DFT results

Task: estimate the r2SCAN result for YHf2N2 (space group P-3m1).
Answer: site magnetic moment (max.) 0.05 μB, μ_0M_s 0.07 T, absolute DOS spin polarization at EF 33 % and FM stabilisation energy against the most favourable competing order 4.8 meV per magnetic atom

Task: estimate the r2SCAN+rVV10 result for CuBeAs (space group F-43m, No. 216).
Answer: net spin moment 0.00 μ_B/atom

Task: estimate the r2SCAN result for ScHS (space group P-6m2, No. 187).
Answer: mass per unit volume 3.47 g/cm³, energy relative to competing phases -62 meV atom⁻¹ and E_coh 4.67 eV/atom

Q: What does r2SCAN+rVV10 give for RhOF (space group Pmmn)?
A: The mass per unit volume is 6.72 g/cm³ and the E_coh is 4.46 eV/atom.

Experimentally, FeBe2 (P63/mmc) has a volume of 8.84 Å³/atom (diffraction).
Q: What does r2SCAN give for C14 FeBe2 (treated as non-magnetic)?
A: The average volume per atom is 8.1 Å³/atom.

Q: What does r2SCAN give for BaAuRuO5 (space group Cmcm, No. 63)?
A: The ΔHf is -1.48 eV/atom.

Q: What does r2SCAN+U give for KVTcO5 (space group C2/c, No. 15)?
A: The site magnetic moment (max.) is 1.28 μB, the μ_0M_s is 0.00 T and the FM stabilisation energy against the most favourable competing order is -268 meV per magnetic atom.

Q: What does PBEsol give for Bi4O5Se (space group C2/m, No. 12)?
A: The average volume per atom is 17.6 Å³/atom.